Computed values

Calculations on CsW2O6 (space group Fd-3m, no. 227) with r²SCAN yield a maximum on-site magnetic moment of 0.23 Bohr magnetons, a Js of 0.08 T, a Fermi-level spin polarization magnitude of 100 % and an energy gain of the FM state over the most stable alternative spin configuration of 11 meV per magnetic atom.
With r²SCAN, we obtain for the (110) surface of NiBe3 (space group Fm-3m, no. 225) (remark: on (110), with the saddle 0.18 eV below the gas) a r2SCAN H2S(g) dissociative chemisorption barrier of 0.00 eV.
With r²SCAN, we obtain for the (111) surface of Hf2GaGe (space group Pmma) a vacuum work function of 4.42 eV.
Calculations on InGaSeS2 (space group R-3m) with HSE06+D3 yield a calculated direct band gap of 2.06 eV, a calculated band gap including spin-orbit coupling of 2.02 eV, a volumetric mass density of 4.79 g/cm^3 and an energy relative to the most stable decomposition products of 21 meV per atom.
Calculations on MnScHf3N5 (space group Cm) with r²SCAN yield a maximum on-site magnetic moment of 3.96 Bohr magnetons, a Js of 0.00 T, a Fermi-level spin polarization magnitude of 0.00 % and an energy gain of the FM state over the most stable alternative spin configuration of -46.8 meV per magnetic atom.
Calculations on Ca2Cu6Pt7AuO24 (space group P-1, no. 2) with r2SCAN+U yield an atomic volume of 10.6 Å3/atom.
Calculations on the (0001) surface of Y3N2H3 (space group R-3m, no. 166) with r²SCAN yield a vacuum work function of 3.67 eV.
With r²SCAN, we obtain for Sr53Sn27 (space group F-43m, no. 216) a modulus of rigidity of 15 GPa and a tensile modulus of 38 GPa.
With r2SCAN+rVV10, we obtain for MnZn7In15Sn8BiSb32 (space group P1) a volumetric mass density of 5.69 g/cm^3, an energy relative to the most stable decomposition products of 30 meV per atom, an E_coh of 2.84 eV/atom and a total DOS at the Fermi energy of 0.02 per eV per atom.
Calculations on the (11-23) surface of Cu4Ti3O8 (space group R-3m, no. 166) with r²SCAN yield a surface formation energy of 0.99 J m-2.
Calculations on Sc6InSe2S7 (space group C2/m, no. 12) with r²SCAN yield a bulk modulus K of 31 GPa.
With r²SCAN, we obtain for LiYSnWO6 (space group P21) a ΔHf of -2.52 eV/atom.
With r²SCAN, we obtain for LuHf2Pt3SnGeBi (space group C2221, no. 20) a modulus of rigidity of 61 GPa and a tensile modulus of 158 GPa.
With r²SCAN, we obtain for CsZn4As3 (space group P4/mmm) a volumetric mass density of 5.51 g/cm^3 and an energy relative to the most stable decomposition products of -50 meV per atom.
Calculations on the (102) surface of Al4BiSb3 (space group I-42m, no. 121) with r²SCAN (remark: on (102), N next to Al, H to Sb) yield a r²SCAN barrier height ΔE‡ for dissociating adsorbed NH3 of 1.42 eV, a r2SCAN transition-state energy for NH3 dissociation of -0.08 eV and an E_ads(dissociated NH3, adjacent fragments, r2SCAN) of -0.50 eV.
With r²SCAN, we obtain for Ti4GaC2 (space group R-3m, no. 166) an atomic volume of 14.8 Å3/atom.
With r²SCAN, we obtain for the V_N^{×} defect in ThNH (space group P4/nmm, no. 129) a change in net magnetic moment per vacancy of 0.00 Bohr magnetons.
With r²SCAN, we obtain for Ti9Ga4B12 (space group P-6m2) a magnetic moment per atom of 0.00 Bohr magnetons per atom.
Calculations on Li2Sn2Te3 (space group P-3m1, no. 164) with r²SCAN yield a magnetic moment per atom of 0.00 Bohr magnetons per atom.
With PBEsol ΔSCF, scaled to measurement, we obtain for BaSrYAlO5 (space group Ima2) an estimated position of the lowest-energy 4f–5d absorption of trivalent cerium of 2.80 eV.
Calculations on the (011) surface of La2ThTe5 (space group Pnma) with r²SCAN (remark: on (011), N next to La, H to La and Te) yield a r2SCAN NH3(g) dissociative chemisorption barrier of 0.42 eV, a r²SCAN barrier height ΔE‡ for dissociating adsorbed NH3 of 1.60 eV and a r2SCAN transition-state energy for NH3 dissociation of 0.42 eV.
With r²SCAN, we obtain for the (211) surface of Os2TaAl (space group Fm-3m, no. 225) a surface formation energy of 3.53 J m-2.
Calculations on germanium diiodide (space group P63/m, no. 176) with r2SCAN+rVV10 yield a ΔHf of -0.21 eV/atom. When GeI2 (P-3m1) is measured, the formation enthalpy is -92 kJ/mol (298 K).
Calculations on the (01-13) surface of CsBiTe2 (space group P-3m1) with r2SCAN+rVV10 yield a surface formation energy of 0.37 J m-2.
With r2SCAN+U, we obtain for SrBi2O4 (space group C2/c) a magnetic moment per atom of 0.00 Bohr magnetons per atom.
With r²SCAN, we obtain for LaWSbO6 (space group P21/c, no. 14) a calculated direct band gap of 3.40 eV.
Calculations on Pr3Nd2Ge3 (space group P63/mcm) with r²SCAN (remark: 4f moments left out; the magnetic order is undecided) yield a magnetic moment per atom of 0.09 Bohr magnetons per atom.
With r2SCAN+rVV10, we obtain for the (0001) surface of AcThO2N (space group P-3m1, no. 164) a valence band maximum below the vacuum level of 3.99 eV.
With PBEsol, we obtain for Ca3Cu4Si2 (space group Cmmm, no. 65) an atomic volume of 19.3 Å3/atom.
With r²SCAN, we obtain for the (11-21) surface of CaNi2Zn3 (space group P6/mmm, no. 191) (no spin) a surface formation energy of 1.26 J m-2.
Calculations on Zr3ZnC (space group Cmcm, no. 63) with r²SCAN yield a ΔHf of -0.59 eV/atom.
With HSE06, we obtain for Li2MgGeSe4 (space group I-4, no. 82) a calculated VBM–CBM gap of 3.03 eV.